Calculated properties

Q: What does GGA-PBE give for NbO6SnSr2 in I4/m (remark: doubtful: it includes the strain energy of another functional's geometry)?
A: The energy of formation is -2.44 eV per atom.

Task: estimate the DFT-LDA result for NiSi in F-43m (remark: doubtful: it includes the strain energy of another functional's geometry).
Answer: energy of formation 0.27 eV per atom
In the lab, NiSi (Pnma) shows a formation enthalpy of -20.5 kcal/mol, or -0.444 eV/atom (298 K, listed as formation energy).

Task: estimate the GGA-PBE result for BaSrTi2O6 in Amm2.
Answer: energy of formation -3.11 eV per atom

Task: estimate the GGA-PBE result for NbS2Se2V in P3m1 (remark: doubtful: it includes the strain energy of another functional's geometry).
Answer: energy of formation -0.90 eV per atom

Q: What does rev-vdW-DF2 give for Pb4Se4SnTe in R3m?
A: The energy of formation is -0.52 eV per atom.

Task: estimate the rSCAN result for C5GeSi4 in Imm2 (remark: doubtful: it includes the strain energy of another functional's geometry).
Answer: energy of formation -0.22 eV per atom

Task: estimate the AM05 result for N3Nb2Ta in P2/m (remark: doubtful: it includes the strain energy of another functional's geometry).
Answer: energy of formation -1.07 eV per atom

Task: estimate the SevenNet-0 (machine-learned potential) result for IrPdPt2Si4 in Pm.
Answer: energy of formation -0.66 eV per atom

Q: What does GGA-PBE give for 21R-SiC in R3m?
A: The energy of formation is -0.27 eV per atom.
Experimentally, SiC (β, cubic, F-43m) has a formation enthalpy of -65.3 kJ/mol (298 K).

Task: estimate the r²SCAN result for BiLiO2 in R-3m.
Answer: energy of formation -1.35 eV per atom

Task: estimate the r²SCAN result for Cd2HgSTe2 in P3m1.
Answer: energy of formation -0.45 eV per atom

Task: estimate the PBE+D3(BJ) result for Nb2S2SeTe in P3m1 (P3m1 atomic arrangement with 27% mixed pairs).
Answer: energy of formation -0.90 eV per atom

Task: estimate the GGA-PBE result for Pd5Ti3 in P4/mmm (remark: doubtful: it includes the strain energy of another functional's geometry).
Answer: energy of formation -0.59 eV per atom

Task: estimate the SevenNet-l3i5 (machine-learned potential) result for BiSe6Sr2Ti in P4/mmm.
Answer: energy of formation -0.94 eV per atom

Task: estimate the vdW-DF result for Bi4SSe in P-3m1.
Answer: energy of formation -0.20 eV per atom

Q: What does GGA-PBEsol give for C7Hf6Ti in R-3m?
A: The energy of formation is -1.03 eV per atom.

Task: estimate the DFT-LDA result for GeTi2 in R-3m (remark: doubtful: it includes the strain energy of another functional's geometry).
Answer: energy of formation -0.15 eV per atom

Task: estimate the PET-OMat-S (machine-learned potential) result for InN2Sc in R3m.
Answer: energy of formation -0.81 eV per atom

Q: What does PBE+U give for K3MnO7Sn2 in C2/c?
A: The energy of formation is -1.87 eV per atom.

Task: estimate the GGA-PBE result for NbO4Y in P-4m2.
Answer: energy of formation -2.91 eV per atom

Task: estimate the GGA-PBE result for AgAlCoTi in P4mm.
Answer: energy of formation -0.28 eV per atom

Task: estimate the GGA-PBEsol result for GaInSeTe in P42/mcm.
Answer: energy of formation -0.36 eV per atom

Q: What does PBE+D3(BJ) give for MgSn3O4 in Cm?
A: The energy of formation is -1.46 eV per atom.

Task: estimate the revPBE result for MnTe2Zn in P-4m2 (remark: doubtful: it includes the strain energy of another functional's geometry).
Answer: energy of formation -0.33 eV per atom

Task: estimate the vdW-DF-cx result for LiPbTiH6 in P42/mmc (remark: doubtful: it includes the strain energy of another functional's geometry).
Answer: energy of formation 0.15 eV per atom

Task: estimate the r2SCAN+D3(BJ) result for CdF4Sr in P4/mmm (remark: doubtful: it includes the strain energy of another functional's geometry).
Answer: energy of formation -3.33 eV per atom

Task: estimate the SCAN result for CaIrO2S in P4/mmm (remark: doubtful: it includes the strain energy of another functional's geometry).
Answer: energy of formation -1.20 eV per atom

Q: What does DFT-LDA give for AlI2NbP2 in P2/m (remark: doubtful: it includes the strain energy of another functional's geometry)?
A: The energy of formation is -0.38 eV per atom.

Q: What does GGA-PBEsol give for Li4GeO4 in Cmcm?
A: The energy of formation is -2.07 eV per atom.

Q: What does DFT-LDA give for CLiO2 in P21/c?
A: The energy of formation is -1.93 eV per atom.
Experimentally, it has a formation enthalpy of -1375 kJ/mol for Li2C2O4 (powder, 298.15 K, solution calorimetry).

Q: What does rev-vdW-DF2 give for a sheet of GeSb2S4?
A: The energy of formation is -0.29 eV per atom.

Task: estimate the GGA-PBE result for Bi4Sb5V5 in P4/n.
Answer: energy of formation 0.15 eV per atom